Simulation summary

crystal, symmetry, case, method, remark, result, expt.
ordered Cd0.5Zn0.5Te, "R3m, No. 160", "+2% biaxial strain in (0001), no Poisson relaxation", HSE06@PBE, -, calculated minimum vertical band gap 1.226 eV, -
As3B3GaSb, "Ima2, No. 46", "ordered, space group Cm, 42% unlike pairs", PBE, doubtful: it includes the strain energy of another functional's geometry, formation energy 0.21 eV/atom, -
ordered Ca0.5Sr0.5HfO3, "P4/mmm, No. 123", pressurized to 2.5 GPa, PBE, -, calculated minimum vertical band gap 4.034 eV, -
ordered Cd0.5Zn0.5S0.5Se0.5, "R3m, No. 160", -, Stillinger-Weber (force field), -, single-crystal elastic constant C44 34.41 GPa, -
GeNi2PtSi2, "Pmm2, No. 25", pressurized to 8 GPa, r²SCAN, -, volume 12.5 Å3/atom, -
MgZnO2, P4/mmm, -0.75% biaxial strain in the (100) plane, HSE06@PBE, -, calculated bandgap 3.29 eV, Mg0.5Zn0.5O (alloy): band gap = 4.5 eV (film)
Ca2O6PbZr, "P4/mmm, No. 123", -, PBE, without LO-TO splitting, top zone-centre optical mode 774 cm⁻¹, -
ordered AlP0.25Sb0.75, "Pmm2, No. 25", (001)-plane biaxial strain: +1%, PBEsol, -, lattice parameter a 4.276 Å; unit-cell edge length b 8.576 Å; lattice parameter c 5.905 Å; ρ 3.866 g/cm3; mean NN distance 2.534 Å; shortest center-to-vertex distance in the Sb coordination polyhedron 2.648 Å, -
ordered InAs0.5Sb0.5, "P-4m2, No. 115", "-2.25% biaxial strain in (100), no Poisson relaxation", r²SCAN, -, E_strain 12.47 meV/atom; avg. in-plane stress (+ = tension) -2.927 GPa, -
Fe2MnNi9, "P-3m1, No. 164", -, MEAM (force field), -, G_VRH 82.37 GPa; VRH-averaged elastic modulus E 214.7 GPa; single-crystal elastic constant C11 303.9 GPa; single-crystal elastic constant C12 126.0 GPa; single-crystal elastic constant C13 113.1 GPa; single-crystal elastic constant C33 321.4 GPa, -
ordered PdSe0.75S1.25, "R3, No. 146", (0001)-plane biaxial strain: +1.6%, r²SCAN, -, volume 18.7 Å3/atom, -
rutile hafnium oxide, "P42/mnm, No. 136", (001)-plane biaxial strain: -0.8%, GW (G0W0 from PBE), -, calculated bandgap 5.82 eV, "unstrained HfO2 (monoclinic, P21/c): band gap = 5.8 eV"
CaSi2V, "Pnma, No. 62", -, PBE, -, total magnetic moment per atom 0.00 μB/atom, -
La2CoO4, I4/mmm, +2.4% biaxial strain in the (001) plane, PBEsol, -, volume 13.2 Å3/atom, unstrained La2CoO4 (Cmce): volume = 13.50 Å³/atom (diffraction)
LuInGa2O6, P-3m1, -, PBEsol, -, volume 11.6 Å3/atom, -
MoTa, "Pm-3m, No. 221", -, MACE-MPA-0 (machine-learned potential), -, volume 16.9 Å3/atom, -
MnCo7, P4/mmm, -, MEAM (force field), -, lowest Γ-point phonon frequency excluding acoustic modes (imaginary reported as negative) 73.36 cm⁻¹, -
ordered Na0.5Li0.5AsF6, "R-3m, No. 166", pressurized to 6 GPa, HSE06@PBE, -, calculated bandgap 7.62 eV, -
ordered Sr0.5Ca0.5Mg2Bi2, "P2/m, No. 10", -, PBEsol, -, electron effective mass m* 0.04 m0, -
FeSi2, P4/mmm, -, RPBE, -, formation energy -0.30 eV/atom, "formation enthalpy = -77.8 kJ/mol, or -0.269 eV/atom (tetragonal)"
Ge2SbScTe5, "P3m1, No. 156", +0.8% axial strain in the [1-100] direction, rev-vdW-DF2, -, lattice parameter a 4.238 Å; lattice parameter c 17.02 Å; ρ 5.989 g/cm3; mean NN distance 2.930 Å; shortest center-to-vertex distance in the Sb coordination polyhedron 2.972 Å; longest Sb bond length in the first coordination shell 3.265 Å, -
ordered Zr0.5Hf0.5O2, "Pnc2, No. 30", -, PBEsol, -, ρ 7.593 g/cm3; mean NN distance 2.034 Å; lattice parameter a 5.198 Å; unit-cell edge length b 4.934 Å; lattice parameter c 5.691 Å; average distance from the Hf site to its 4 nearest neighbors 2.045 Å, -
C54-titanium disilicide, -, pressurized to 12 GPa, PBEsol, -, lattice parameter a 4.651 Å; unit-cell edge length b 7.964 Å; lattice parameter c 8.344 Å; ρ 4.472 g/cm3; mean NN distance 2.474 Å; shortest center-to-vertex distance in the Si coordination polyhedron 2.468 Å, "TiSi2 (Fddd): a = 4.8, b = 8.268, c = 8.552 Å (diffraction, on the paper's own axes); TiSi2 (orthorhombic, Fddd) at ambient pressure: density = 4.15 g/cm³ (theoretical density)"
VNbSi4, C2/m, -, PBEsol, -, volume 13.5 Å3/atom, -